Simulation summary

Formula; Symmetry; Case; Theory; Remark; Volume [Å³/atom]; measured
CdIn; Cmmm; -; rev-vdW-DF2; -; 24.6; -
Re2S4Cl5; P1; -; r²SCAN+rVV10; -; 25.8; -
FeS; P6_3/mmc, no. 194; -; PET-OMat-S (machine-learned potential); doubtful: it relaxed to a cell whose proportions differ from the given one's by over 8%; 14.1; volume 14.47 Å³/atom (diffraction)
HgRbF3; Pm-3m, no. 221; biaxially strained by +3% in the (001) plane; GGA-PBE; -; 20.6; unstrained HgRbF3 (Pm-3m): volume 17.86 Å³/atom (diffraction)
CuBiOCl2; Cmcm; -; rev-vdW-DF2; -; 18.9; -
Zr2TiHfS8; C222, no. 21; biaxially strained by +1.5% in the (100) plane; GFN1-xTB (tight binding); -; 23.5; -
AlBNSb; Cm, no. 8; -; SevenNet-0 (machine-learned potential); -; 16.3; -
VGe3; Pm-3n; -0.75% uniaxial strain along [111]; GGA-PBEsol; -; 15.8; -
In4C2Ge; R3m, no. 160; external pressure of 2 GPa; LDA; -; 18.9; -
HfLa2PbO6; P2_1/c, no. 14; -; MACE-MPA-0 (machine-learned potential); -; 16.0; -
CoNaCs2F6; R-3m, no. 166; biaxially strained by -0.5% in the (0001) plane; r²SCAN+rVV10; -; 16.4; -
Pt2Co3Si10; R-3m; -; r²SCAN; -; 13.8; -